First-principles data

RuIr8 (space group I4/mmm), -1.5% uniaxial strain along [100] by PBEsol => volume 13.9 Å³/atom
Y$_{4}$SeTe$_{5}$ (space group C2/m, No. 12), biaxial ε$_{∥}$ = +2.4%, (010) plane by HSE06 => volume 35.2 Å³/atom
TiBi2FeO6 (space group R-3), -3% biaxial strain in the (0001) plane by PBEsol => volume 11.8 Å³/atom
CdHgSe$_{2}$ (space group P-4m2, No. 115) by r2SCAN => volume 29.3 Å³/atom
BaBi$_{2}$O$_{6}$ (space group C2/c, No. 15) by SevenNet-0 (machine-learned potential) => volume 18.0 Å³/atom
SrPd2AsP3 (space group Imm2), -1.6% biaxial strain in the (010) plane by PBEsol => volume 19.4 Å³/atom
Mg₃N₄PbSr (space group Cm), +1.5% uniaxial strain along [001] by PET-OMat-S (machine-learned potential) => volume 15.2 Å³/atom
TiNb$_{2}$ (space group Cmcm, No. 63), biaxial ε$_{∥}$ = -2%, (100) plane by PBEsol => volume 16.8 Å³/atom
Y$_{2}$Al$_{3}$GaN$_{6}$ (space group P4mm, No. 99), under 5 GPa pressure by PBEsol => volume 10.8 Å³/atom
Xe (space group Fm-3m) by r2SCAN+D3(BJ) => volume 61.2 Å³/atom
AgCu$_{4}$CoSn$_{2}$ (space group Pmm2, No. 25), biaxial ε$_{∥}$ = -1%, (010) plane by optPBE-vdW => volume 15.3 Å³/atom
Nb$_{6}$Pd$_{3}$Au (space group Amm2, No. 38) by PBEsol => volume 16.6 Å³/atom
NbMoW$_{5}$ (space group Cm, No. 8), biaxial ε$_{∥}$ = -1.5%, (001) plane by PBEsol (remark: doubtful: it relaxed to a cell whose proportions differ from the given one's by over 8%) => volume 15.6 Å³/atom
FeCo$_{4}$Pt (space group F-43m, No. 216) by PBEsol => volume 11.6 Å³/atom
InAl4As4Sb (space group R3m), +1% biaxial strain in the (0001) plane by GFN1-xTB (tight binding) => volume 23.4 Å³/atom
MgPtNiIn (space group F-43m, No. 216), uniaxially strained by +1% along [111] by r2SCAN => volume 15.7 Å³/atom
YGe (space group P6$_{3}$/mmc, No. 194), wurtzite starting geometry by PBEsol => volume 30.6 Å³/atom
15R-zinc sulfide, uniaxially strained by +1.5% along [0001] by HSE06 => volume 20.2 Å³/atom [measured: unstrained ZnS (15-layer polytype, R3m): volume 19.85 Å³/atom (diffraction)]
Cd$_{4}$ZnS$_{5}$ (space group I-4m2, No. 119), biaxial ε$_{∥}$ = -1.6%, (001) plane by PBEsol => volume 23.4 Å³/atom
Pb4H6Cl10Si4 (space group P-1) by HSE06+D3 => volume 27.8 Å³/atom
In$_{2}$S$_{3}$ (indium sulfide) (space group R-3m, No. 166) by r2SCAN+D3(BJ) => volume 22.4 Å³/atom [measured: In2S3 (R-3c): volume 21.83 Å³/atom (diffraction)]
Sc4AuAg2In (space group R-3m) by BEEF-vdW => volume 21.1 Å³/atom
Rh$_{3}$PtAl$_{4}$ (space group Pmmm, No. 47) by HSE06 => volume 13.4 Å³/atom
V$_{3}$WCo$_{2}$Ge$_{3}$ (space group Amm2, No. 38) by HISS => volume 13.0 Å³/atom